First-principles data

[HSE06@PBE] rosiaite-type calcium metaantimonate, (11-20) surface plane, 10.5 Å film: electron affinity = 4.99 eV
[DFT (PBE)] zinc-blende indium arsenide (space group F-43m), (110) surface plane, 6.6 Å film: electron affinity = 4.36 eV; vs expt.: electron affinity = 4.9 eV (single crystal, (110) face, photoelectric threshold minus gap)
[DFT-LDA] orthorhombic silver indium sulfide, (010) surface plane, 4.1 Å film: electron affinity = 4.28 eV
[DFT (PBE)] TlGaPAs (space group P3m1), (11-20) surface plane, 4.1 Å film: electron affinity = 3.74 eV
[PBE0@PBE] wurtzite gallium arsenide, (10-10) surface plane, 6.9 Å film: electron affinity = 3.30 eV; vs expt.: GaAs (F-43m): electron affinity = 4.07 eV (300 K)
[PBEsol+D3(BJ)] In2SeS (space group Cm), sheet, 1 layer: electron affinity = 3.58 eV
[r2SCAN meta-GGA] SnGeO4, 2D sheet: electron affinity = 5.30 eV
[DFT (PBE)] ScInN2 (space group R-3m), (11-20) surface plane, 6.5 Å film: electron affinity = 4.22 eV
[r2SCAN meta-GGA] antifluorite magnesium germanide, (311) surface plane, 17.3 Å film: electron affinity = 3.70 eV
[HSE06 hybrid DFT] ZnHgSeTe (space group R3m), (11-20) surface plane, 8.6 Å film: electron affinity = 3.90 eV
[HSE06@PBE] Mg2PCl (space group P3m1), (11-20) surface plane, 5.9 Å film: electron affinity = 3.53 eV
[HSE06@PBE] B2 KCl (space group Pm-3m), (110) surface, 13.6 Å film: electron affinity = 1.12 eV; vs expt.: KCl (Fm-3m): electron affinity = 0.6 eV (published photoelectric threshold minus luminescence-excitation gap)